TiCl4 (titanium(IV) chloride) (space group P2_1/c, no. 14)
functional: BLYP
remark: it relaxed far from the starting structure
volume per atom: 176.2 Å^3/atom
experiment: volume 29.62 Å³/atom (150 K, diffraction)

YB4 (space group P4/mbm)
functional: HSE06+D3
a: 7.015 angstrom
cell parameter along the c axis: 3.967 angstrom
experiment: a = 7.099 Å (UB4 type, single crystal, 298 K)